PBE+D4 run on rock-salt LaP (Fm-3m) finished: volume = 27.1 Å3/atom [experiment: volume 27.18 Å³/atom (diffraction)]
PBEsol run on VWC2 (Pmm2) finished: volume = 9.7 Å3/atom
PBE run on Ba2ZrTiO6 (P4mm), -3.6% biaxial strain in the (001) plane finished: volume = 14.3 Å3/atom
GFN1-xTB (tight binding) run on spinel CuTi2S4 finished: volume = 17.9 Å3/atom [experiment: volume 17.89 Å³/atom (293 K, diffraction)]
PBE run on Li4FeCo3O8 (R-3m) finished: volume = 8.2 Å3/atom
PET-MAD-S 1.6+D3(BJ) (machine-learned potential) run on AlSb (F-43m), -3.6% biaxial strain in the (001) plane finished: volume = 28.0 Å3/atom [experiment: unstrained AlSb (F-43m): volume 28.86 Å³/atom (diffraction)]
PET-OMat-S+D3(BJ) (machine-learned potential) run on cubic double perovskite strontium zinc tungstate finished: volume = 12.9 Å3/atom [experiment: volume 12.59 Å³/atom (diffraction)]
MACE-MPA-0 (machine-learned potential) run on Sr2TiNbO6 (P4/mmm) finished: volume = 13.0 Å3/atom
PBE run on Cs2SnICl5 (I4mm), -1.5% biaxial strain in the (100) plane finished: volume = 36.5 Å3/atom
r2SCAN run on GeSi5 (Pmma) finished: volume = 20.6 Å3/atom
r2SCAN run on rock-salt tin selenide finished: volume = 27.2 Å3/atom [experiment: volume 27.27 Å³/atom (diffraction)]
r2SCAN run on MoV2NbC4 (Pmm2), at 5 GPa finished: volume = 10.0 Å3/atom
PBE+D3(BJ) run on TaTiS2Se2 (P-6m2) finished: volume = 19.9 Å3/atom
PBEsol run on sodium tetrachloroindate (NaInCl4) (R-3m), at 3 GPa finished: volume = 21.9 Å3/atom
PBEsol run on GaAlPAs (Pmm2), -0.8% uniaxial strain along [010] finished: volume = 21.4 Å3/atom
PBEsol run on PbSi3C2Ge2 (Amm2), at 10 GPa finished: volume = 15.6 Å3/atom
SevenNet-0 (machine-learned potential) run on Ge2SeTe (Cm), -0.75% uniaxial strain along [010] finished: volume = 26.8 Å3/atom
LDA run on Na2CaH2Cl2 (P4/mmm) finished: volume = 21.6 Å3/atom
r2SCAN run on TaNbC2 (R-3m), +1.5% uniaxial strain along [0001] finished: volume = 11.3 Å3/atom
PET-MAD-S 1.6 (machine-learned potential) run on Sn3SeTe2 (P-3m1) finished: volume = 30.8 Å3/atom
PET-OMat-S (machine-learned potential) run on germanium nitride (Ge3N4) (P31c), -0.5% biaxial strain in the (0001) plane finished: volume = 12.7 Å3/atom
WC run on Li2ZnTaO4 (P-6m2) finished: volume = 11.0 Å3/atom
PBEsol run on lithium iron(III) pyrophosphate (LiFeP2O7) (P21), -1.5% biaxial strain in the (001) plane finished: volume = 11.6 Å3/atom [experiment: unstrained LiFeP2O7 (P21): volume 11.51 Å³/atom (diffraction)]
GFN1-xTB (tight binding) run on Ga5AlPAs5 (Pm) finished: volume = 23.4 Å3/atom
CHGNet 0.3.0 (machine-learned potential) run on PbZnO2 (P3m1), at 0.5 GPa finished: volume = 16.7 Å3/atom
PBE+D3 run on Bi2Sr2MgCu2O8 (I4/mmm) finished: volume = 14.2 Å3/atom
PET-OMat-S (machine-learned potential) run on Ru5Ni3 (Pmm2), -1.2% biaxial strain in the (001) plane finished: volume = 12.6 Å3/atom
SevenNet-l3i5 (machine-learned potential) run on Ru2Co (P-3m1) finished: volume = 13.3 Å3/atom
PET-MAD-S 1.6+D3(BJ) (machine-learned potential) run on Mg2SO (P4/mmm) finished: volume = 13.6 Å3/atom
SCAN run on gamma-TiAl (P4/mmm), at 9 GPa finished: volume = 15.0 Å3/atom
vdW-DF2 run on AuSb2 (Pa-3) finished: volume = 29.8 Å3/atom [experiment: volume 24.60 Å³/atom (diffraction)]
PBE run on tetragonal germanium dioxide, -1% uniaxial strain along [001] finished: volume = 9.9 Å3/atom [experiment: unstrained GeO2 (P42/mnm): volume 9.26 Å³/atom (diffraction)]